[r2SCAN+rVV10] Hg3Cd6S8 [C2]: cell volume per atom = 25.2 A^3/atom
[r²SCAN] sodium bismuth aluminum oxide (NaBiAl2O6) [R3, no. 146]: cell volume per atom = 10.6 A^3/atom
[r2SCAN+rVV10] LaAsO3 [Pnma, no. 62]: cell volume per atom = 14.0 A^3/atom
[r²SCAN] BaSc(BO3)(CO3) [P2_1/m, no. 11]: cell volume per atom = 11.9 A^3/atom
[r2SCAN+U] MgMn(CO3)2 [R-3, no. 148]: cell volume per atom = 9.8 A^3/atom
[r2SCAN+rVV10] Tl5Te2Br [I4/mcm, no. 140]: cell volume per atom = 32.8 A^3/atom
[r2SCAN+rVV10] AuAlS2 [R-3m]: cell volume per atom = 19.1 A^3/atom
[r²SCAN] intermetallic LiNi3 [Imm2, no. 44]: cell volume per atom = 10.5 A^3/atom
[r2SCANh] Sr2SiS4 [Pnma, no. 62]: cell volume per atom = 28.1 A^3/atom
[r2SCAN+U] RbCr3TeO8 [C2/m, no. 12]: cell volume per atom = 16.4 A^3/atom
[r²SCAN] AsPS4 [Cc, no. 9]: cell volume per atom = 29.9 A^3/atom
[LAK] ordered Rb0.5Na2.5P [Immm, no. 71]: cell volume per atom = 29.5 A^3/atom
[r2SCAN+rVV10] LiSbSe2 [P-3m1]: cell volume per atom = 23.0 A^3/atom
[HSE] RaBaPbTeO6 [P2_1/m, no. 11]: cell volume per atom = 16.5 A^3/atom
[r²SCAN] rubidium barium niobium oxide (RbBa2Nb3O10) [Amm2, no. 38]: cell volume per atom = 14.5 A^3/atom
[r²SCAN] Nb2O2F3 [C2/c, no. 15]: cell volume per atom = 12.9 A^3/atom [observed: volume = 12.79 Å³/atom (296 K, diffraction)]